DFT results

When Cl$_{3}$CuV (space group R-3c, rhombohedral) is calculated with r2SCAN+U, the ρ$_{calc}$ is 3.65 g/cm3.

When AgZnF4 (space group P21/c) is calculated with r2SCAN+rVV10, the transport spin polarization for the optimal current direction is 0.0 %, the maximum altermagnetic splitting ΔE$_{max}$ is 0.00 eV, the mean altermagnetic band splitting is 0.000 eV and the energy by which the lowest altermagnetic ordering is favored over its best non-AM competitor is -3.9 meV per magnetic atom.

When I$_{10}$SnTl$_{6}$ (space group P-31m, trigonal) is calculated with r2SCAN+rVV10, the net magnetization is 0.00 μ_B/atom.

When RbPbI$_{3}$ (rubidium lead triiodide) (space group Cmcm, orthorhombic) is calculated with r2SCAN+rVV10, the ρ$_{calc}$ is 5.21 g/cm3, the energy relative to competing phases is 7 meV/atom and the crystal binding energy relative to isolated atoms is 2.80 eV atom⁻¹.

When stannite CCdTS is calculated with r2SCAN, the ρ$_{calc}$ is 4.76 g/cm3, the energy relative to competing phases is 6 meV/atom and the crystal binding energy relative to isolated atoms is 3.52 eV atom⁻¹. Experiment gives it a density of 4.778 g/cm³ (stannite, 300 K, X-ray).

We ran r2SCAN+U on Mg$_{2}$NiO$_{6}$Ta (space group R3, rhombohedral) and found that its ρ$_{calc}$ is 6.19 g/cm3 and its energy relative to competing phases is 62 meV/atom.

We ran r2SCAN+rVV10 on MnSb2S4 (space group P21/m) and found that its maximum on-site magnetic moment is 4.26 μB, its magnetization is 0.00 T and its lowest energy among non-FM spin configurations, referenced to FM is -13.1 meV per magnetic atom.

When B$_{3}$IrRu$_{6}$ (space group P6$_{3}$mc, hexagonal) is calculated with r2SCAN, the ρ$_{calc}$ is 12.09 g/cm3, the energy relative to competing phases is 101 meV/atom, the crystal binding energy relative to isolated atoms is 6.48 eV atom⁻¹ and the DOS(E$_{F}$) is 0.73 per eV per atom.

When SrMoO$_{3}$ (strontium molybdate(IV)) (space group P2$_{1}$/m, monoclinic) is calculated with r2SCAN+U, the maximum on-site magnetic moment is 1.06 μB, the magnetization is 0.00 T and the lowest energy among non-FM spin configurations, referenced to FM is -119 meV per magnetic atom.

We ran r2SCAN+rVV10 on pyrite-type silicon diarsenide and found that its cell volume per atom is 18.3 Å³ per atom. Measurements on SiAs2 (Pa-3) find a volume of 18.21 Å³/atom (diffraction).

We ran r2SCAN+rVV10 on CrKNi$_{2}$O$_{6}$ (space group P-31m, trigonal) (remark: the magnetic order is undecided) and found that its net magnetization is 0.30 μ_B/atom.

When MnPdGe (space group P-62m) is calculated with r2SCAN, the ρ$_{calc}$ is 8.42 g/cm3, the energy relative to competing phases is -28 meV/atom, the crystal binding energy relative to isolated atoms is 4.14 eV atom⁻¹ and the DOS(E$_{F}$) is 0.41 per eV per atom.

We ran PBEsol on Nb$_{13}$Ti$_{4}$ (space group I4/m, tetragonal) and found that its cell volume per atom is 17.2 Å³ per atom.

When Cs$_{2}$Pt$_{3}$S$_{4}$ (space group Fmmm, orthorhombic) is calculated with HSE06, the calculated E$_{g}$ is 2.65 eV.

When CaNaP (space group P-62m, hexagonal) is calculated with r2SCAN, the cell volume per atom is 22.6 Å³ per atom.

When FeHfMn (space group Imma, orthorhombic) is calculated with PBEsol, the maximum on-site magnetic moment is 1.42 μB, the magnetization is 0.61 T, the abs(P(E$_{F}$)) is 14 % and the lowest energy among non-FM spin configurations, referenced to FM is 33 meV per magnetic atom.